{"formula": "diplatinum silicide", "sg": "I4/mmm", "case": "external pressure of 6 GPa", "xc": "PBE", "average volume per atom [Å^3/atom]": 15.5, "experiment": "Pt2Si (I4/mmm) at ambient pressure: volume 15.49 Å³/atom (diffraction)"}
{"formula": "ordered Sc0.5In0.5N", "sg": "P-4m2", "xc": "PBEsol", "average volume per atom [Å^3/atom]": 14.8}
{"formula": "ZnAlRh2", "sg": "P4/mmm", "xc": "PBEsol", "average volume per atom [Å^3/atom]": 13.1}
{"formula": "Mg2CaSb2", "sg": "P-3m1", "xc": "PBEsol", "average volume per atom [Å^3/atom]": 27.9, "experiment": "volume 28.51 Å³/atom (diffraction)"}
{"formula": "MgGeN2", "sg": "P3m1", "case": "-0.8% biaxial strain in the (0001) plane", "xc": "PET-MAD-S 1.6 (machine-learned potential)", "average volume per atom [Å^3/atom]": 11.8}
{"formula": "fluorite-type nickel disilicide", "case": "external pressure of 20 GPa", "xc": "PBE", "average volume per atom [Å^3/atom]": 12.1, "experiment": "NiSi2 (Fm-3m) at ambient pressure: volume 13.17 Å³/atom (diffraction)"}
{"formula": "GaAlP2", "sg": "P3m1", "case": "+1% uniaxial strain along [0001]", "xc": "PBE", "average volume per atom [Å^3/atom]": 21.0}
{"formula": "zinc-blende aluminum arsenide", "case": "under biaxial strain of +0.75% in the (110) plane", "xc": "r2SCAN+D3(BJ)", "average volume per atom [Å^3/atom]": 22.8, "experiment": "unstrained AlAs (F-43m): volume 22.67 Å³/atom (diffraction)"}